Crystal & Space group & System & Functional & Result & experimental value \\
\hline
CaRhGeSi2 & I4mm & - & r2SCAN & lattice constant a 4.181 Å; lattice constant c 10.19 Å & - \\
cubic CoNi7 & Fm-3m, cubic & nickel-site copper (next to 12 Ni), 1 in 28 & r2SCAN & lattice constant a 6.975 Å; mean distance from the doped site to its 12 nearest neighbours 2.482 Å; change in volume per atom 0.257 % & - \\
rhombohedral InGa3N2Sb2 & R3m, rhombohedral & - & r2SCAN & lattice constant a 3.837 Å; lattice constant c 38.75 Å & - \\
HgTe & F-43m & I substituting for Te, 6.25% I & r2SCAN & lattice constant a 6.620 Å; mean distance from the doped site to its 4 nearest neighbours 3.197 Å; change in volume per atom 2.143 % & - \\
Ti7Sn4 & C2/m & - & r2SCAN & lattice constant a 9.875 Å; lattice constant b 5.700 Å; lattice constant c 8.101 Å & - \\
monoclinic Ga2AlAs3 & Cc, monoclinic & arsenic-site tin (site 3 of 3), 1 in 24 & r2SCAN & lattice constant a 11.95 Å; lattice constant b 6.979 Å; lattice constant c 7.737 Å; mean distance from the doped site to its 4 nearest neighbours 2.592 Å; change in volume per atom 1.102 % & - \\
Y2ZrC3 & C2/m & - & r2SCAN & lattice constant a 6.034 Å; lattice constant b 3.490 Å; lattice constant c 8.658 Å; density 5.557 g/cm³; mean distance to the nearest neighbour 2.440 Å; mean distance from Zr to its 6 nearest neighbours 2.378 Å & - \\
ilmenite-type ZnSnO3 & - & tin-site cadmium, 7.14% Cd & HSE06 & lattice constant a 5.299 Å; lattice constant c 14.13 Å; mean distance from the doped site to its 6 nearest neighbours 2.172 Å; change in volume per atom 0.296 % & - \\
monoclinic MoB & C2/c, monoclinic & molybdenum-site magnesium, 1 in 14 & r2SCAN & lattice constant a 3.165 Å; lattice constant b 8.485 Å; lattice constant c 3.075 Å; mean distance from the doped site to its 7 nearest neighbours 2.382 Å; change in volume per atom 0.243 % & - \\
MgCd4S2Te3 & R3m & - & r2SCAN & lattice constant a 4.429 Å; lattice constant c 54.20 Å; density 4.981 g/cm³; mean distance to the nearest neighbour 2.636 Å; shortest distance between two atoms 2.433 Å & - \\
rhombohedral Ag7In6 & R-3m, rhombohedral & - & r2SCAN & lattice constant a 5.714 Å; lattice constant c 28.52 Å; density 8.923 g/cm³; mean distance to the nearest neighbour 2.898 Å; shortest distance between two atoms 2.829 Å & - \\
Pt3Cu & R-3m & - & PBEsol & lattice constant a 2.722 Å; lattice constant c 26.62 Å; density 18.91 g/cm³; mean distance to the nearest neighbour 2.642 Å; shortest distance between two atoms 2.616 Å & - \\
monoclinic In4Al3P4As3 & Cm, monoclinic & phosphorus-site sulfur (site 3 of 4), 1 in 12 & r2SCAN & lattice constant a 7.123 Å; lattice constant b 4.110 Å; lattice constant c 23.62 Å; mean distance from the doped site to its 4 nearest neighbours 2.569 Å; change in volume per atom 0.357 % & - \\
monoclinic La3Pt2Zn4 & C2/m, monoclinic & - & r2SCAN & lattice constant a 11.20 Å; lattice constant b 4.428 Å; lattice constant c 8.640 Å & - \\
Pt2S2SeTe & Cm & Bi substituting for Pt (next to 1 S, 2 Se and 3 Te), 1 in 12 & r2SCAN+rVV10 & lattice constant a 12.71 Å; lattice constant b 3.711 Å; lattice constant c 12.79 Å; mean distance from the doped site to its 6 nearest neighbours 2.878 Å; change in volume per atom 3.495 % & - \\
tetragonal Rb2Cu2TiS4 & P4_2/mcm, tetragonal & - & r2SCAN & lattice constant a 5.593 Å; lattice constant c 13.29 Å & a = 5.605, c = 13.154 Å (153 K, X-ray diffraction) \\